Simulation summary

Calculations on gamma-TiCu (+1.5% biaxial strain in the (110) plane) with optB88-vdW yield a mean atomic volume of 15 Å³ per atom. In experiments on unstrained TiCu (P4/nmm), the volume is 14.22 Å³/atom (diffraction).
Calculations on Ta2NbGeSi5 (C2, no. 5) with r2SCAN yield a mean atomic volume of 15 Å³ per atom.
Calculations on LaPdZnGa$_2$ (I-4m2) with LDA yield a mean atomic volume of 19 Å³ per atom.
Calculations on Y$_3$Ag$_2$In (P4/mmm) with r2SCAN+SOC yield a mean atomic volume of 25 Å³ per atom.